DFT results

With PBEsol, we obtain for YAgGe (space group P-62m) (-2% uniaxial strain along [11-20]) (remark: doubtful: the k-mesh, or the interpolation on it, may be too coarse) a density of states within about 0.2 eV of the Fermi level of 0.142 states/eV per atom.
Calculations on TaMoCSi (space group R3m) (+1.6% biaxial strain in the (0001) plane) with PBEsol yield a density of states within about 0.2 eV of the Fermi level of 0.795 states/eV per atom, a mean Fermi velocity of 3.707 10⁵ m/s, an energy relative to the unstrained cell of 4.594 meV/atom and a mean in-plane stress, positive in tension of 3.383 GPa.
With r²SCAN, we obtain for ScNbO4 (space group I-4m2) a formation energy of -3.37 eV/atom.
In experiments on Ta2O5 (phase not stated), the band gap is 4.0 eV (n-type). With revPBE, we obtain for Ta2O5 (space group I4/mmm) a theoretical band gap of 1.74 eV.
With PBE+U, we obtain for CuCrVO4 (space group Imma) a formation energy of -1.85 eV/atom.
Calculations on TaTiN2 (space group Imm2) with PBE yield an elastic Debye temperature of 653.7 K.
Calculations on In4AlP4As (space group Cm) with PBE0 yield a theoretical smallest direct gap of 1.998 eV.
With r2SCAN+rVV10, we obtain for AgP2SbSe6 (space group C2) an electron effective mass of 0.64 m_e.
As measured, Mg3As2 (Pn-3m) has a volume of 22.70 Å³/atom (diffraction). Calculations on β-Mg3As2 (space group P-3m1) with PBE yield a volume of 21.6 Å³/atom.
With PET-OMat-S (machine-learned potential), we obtain for Na2FeO4 (space group Cmcm) a volume of 14.2 Å³/atom.
Calculations on Cs4BiTaCl12 (space group R-3m) (+1% biaxial strain in the (0001) plane, other dimensions held) with PBE0@PBE yield a theoretical smallest direct gap of 3.148 eV.
With PBEsol, we obtain for PbZrO2Se (space group P4/mmm) (at 7.5 GPa) a change in volume of -6.067 %.
With optB88-vdW, we obtain for WZrSe4 (space group P-6m2) a lowest optical phonon at the zone centre (negative if imaginary) of 18.19 cm⁻¹.
With PET-OMAD-S (machine-learned potential), we obtain for Zr3N2O3 (space group Cmcm) (+0.5% uniaxial strain along [001]) a volume of 14.1 Å³/atom.
With HSE06, we obtain for Pb2SnTiO6 (space group R3m) a theoretical smallest direct gap of 4.154 eV.
With HSE06@PBE, we obtain for ordered Ge1.5Si1.5N4 (space group Imm2) (-4.5% uniaxial strain along [100]) a theoretical band gap of 3.48 eV.
Calculations on ordered GeHf0.5Zr0.5O3 (space group P4/mmm) with PBEsol (remark: doubtful) yield an electron effective mass of 0.27 m_e.
Calculations on HfSi5N8 (space group I-4) with PBEsol yield an electron effective mass of 0.82 m_e.
With GFN1-xTB (tight binding), we obtain for anti-CdI2-type Ti2O (-4.5% biaxial strain in the (0001) plane) a density of states within about 0.2 eV of the Fermi level of 2.074 states/eV per atom, a mean Fermi velocity of 0.749 10⁵ m/s, an energy relative to the unstrained cell of 49.28 meV/atom and a mean in-plane stress, positive in tension of -14.70 GPa.
Calculations on CuBiSe2 (space group Pmmn) (+2.4% biaxial strain in the (010) plane) with PBE+D3(BJ) (remark: doubtful) yield a mean in-plane stress, positive in tension of 2.115 GPa.
Calculations on BAlNP (space group Pmc21) with PBE yield a volume of 11.7 Å³/atom.
Experiment gives unstrained MgFe2O4 (P4122) a volume of 9.98 Å³/atom (diffraction). With PBEsol, we obtain for MgFe2O4 (space group I41/amd) (+2.4% biaxial strain in the (100) plane) a volume of 10.8 Å³/atom.
Calculations on layered perovskite Na2La2Ti3O10 (at 8 GPa) with WC (remark: doubtful) yield a hole mass (harmonic mean over directions) of 1.429 m_e.
Calculations on LaLuScAlO6 (space group R3) with PBEsol yield a formation energy of -3.34 eV/atom.